Calculated properties

Within rev-vdW-DF2, zinc-blende ZnSe (space group F-43m) is found to have an isotropic shear modulus of 27.1 GPa, an isotropic Young's modulus of 70.7 GPa, an isotropic Poisson's ratio of 0.303, an elastic constant C11 of 81.9 GPa, an elastic constant C12 of 48.5 GPa and an elastic constant C13 of 48.5 GPa. Experimentally, ZnSe (F-43m) has a shear modulus of 29.1 GPa, a Young's modulus of 69 GPa, a Poisson's ratio of 0.28 (zinc blende), a C11 of 87.2 GPa (zinc blende) and a C12 of 48.81 GPa (single crystal). Within revPBE, zinc blende ZnS (space group F-43m, #216) is found to have an elastic constant C33 of 90.8 GPa, an elastic constant C44 of 44.3 GPa and an elastic constant C66 of 44.3 GPa. Experimentally, it has a C44 of 44.83 GPa (cubic, single crystal, 300 K, ultrasonic). strontianite (SrCO3) (space group Pnma) was studied in r²SCAN+rVV10, where its volume equals 12.7 Å³ per atom. Measurements on it find a volume of 12.95 Å³/atom (diffraction). Within rev-vdW-DF2, chalcopyrite CuAlSe2 (space group I-42d) is found to have a lattice constant a of 5.621 Å and a lattice constant c of 11.099 Å. As measured, it has a = 5.6, c = 10.91 Å (chalcopyrite). Within PBE+U, olivine-type LiNiPO4 is found to have a highest phonon at Γ with LO-TO splitting of 1127 cm⁻¹. Within PBE+D3, Fe2 Ge1 O4 (space group Fd-3m, #227) (remark: D3 may have made this false) is found to have an energy of formation of -1.27 eV per atom. Within DFT-LDA, cubic NbN is found to have a bulk modulus of 353 GPa. In experiments on it, the bulk modulus is 348 GPa. α-Cd3As2 (space group I41/acd, #142) was studied in vdW-DF-cx, where its volume equals 25.4 Å³ per atom. In experiments on Cd3As2 (I41/acd), the volume is 25.36 Å³/atom (100 K, diffraction).